DFT results

r²SCAN+U gives Cr3TeO8 (Immm) a theoretical energy gap of 0.31 eV. a learned potential, on a structure that the potential relaxed and DFT didn't gives VN (P6_3/mmc) a MLIP-relaxed volume (no DFT relaxation) of 8.60 Å^3/atom, a MLIP formation energy (MLIP-relaxed structure, no DFT relaxation) of -1.039 eV atom⁻¹ and a MLIP energy above competing phases (MLIP-relaxed structure, no DFT relaxation) of 157 meV per atom. As measured, VN (Fm-3m) has a volume of 8.77 Å³/atom (diffraction) and a formation enthalpy of -217.1 kJ/mol, or -1.125 eV/atom (298.15 K).